Computed values

compound, space group, case, measured, theory, remark, net magnetic moment μ [μB/atom]
Mn-Fe compound MnFe, No. 65, -2.4% biaxial strain in the (010) plane, -, r2SCAN meta-GGA, doubtful: it relaxed to a cell whose proportions differ from the given one's by over 8%, 3.17
Ta-Fe-Ir compound Ta4FeIr3, No. 139, on the lattice of Hf4FeIr3, -, DFT (PBEsol), -, 0.25
Cr-Ni-Co-Al compound CrNiCo4Al2, No. 166, -, -, AM05, -, 0.66
Mg-La-Co compound MgLa2Co2, No. 65, spins ferromagnetic, -, DFT (PBEsol), -, 0.28
kagome FeGe, -, -, "FeGe (cubic B20, P213): saturation moment per atom 0.5 μB", PBEsol+SOC, -, 0.64
strontium hafnium iron germanide SrHfFe4Ge4, No. 12, -, -, SCAN, -, 0.88
Mn6Te5S, No. 146, -0.8% uniaxial strain along [11-20], -, DFT-LDA, -, 0.00
NdCuGa3, I4mm, -, -, HSE12, -, 0.62
L12 CoPt3, -, +1% biaxial strain in the (110) plane, unstrained Co0.25Pt0.75 (Pm-3m): saturation moment per atom 0.61 μB, PBEsol+SOC, -, 0.68
vanadium oxide VO2, No. 12, on the lattice of MnO2, -, r2SCAN meta-GGA, -, 0.33
Fe-Ru-Sn compound FeRu5Sn6, No. 12, -, -, DFT (PBEsol), -, 0.37
CoRu2Au, P4/mmm, -, -, r²SCAN-L, doubtful, 0.52
Cr-Ir compound CrIr3, No. 221, -, -, HSE06 hybrid DFT, doubtful, 0.34
chromium aluminum indium selenide Cr2AlInSe6, No. 8, spins alternating (001) planes, -, rev-vdW-DF2, -, 0.00
CdNiC2O6, R-3, -, -, HISS, -, 0.20
Co4PdNi, P-6m2, -, -, r²SCAN+SOC, -, 1.40